Benchmark for NaSi2N3 (Cmc21)

Volume. Calculations give 10.54 Å³/atom with r²SCAN, 10.52 Å³/atom with PET-MAD-S 1.6 (machine-learned potential), 10.87 Å³/atom with optB88-vdW, 10.27 Å³/atom with HSE06+D3, 10.49 Å³/atom with r2SCAN+rVV10, 10.35 Å³/atom with LDA, 10.64 Å³/atom with PET-OMAD-S (machine-learned potential), 10.42 Å³/atom with r2SCAN+D3(BJ), 10.82 Å³/atom with CHGNet 0.3.0 (machine-learned potential), 10.52 Å³/atom with HSE06, 10.58 Å³/atom with PBE+D3(BJ), 10.79 Å³/atom with PBE, 10.63 Å³/atom with PBEsol and 10.78 Å³/atom with PET-OMat-S (machine-learned potential). Measurements give 10.59 Å³/atom (293 K, diffraction).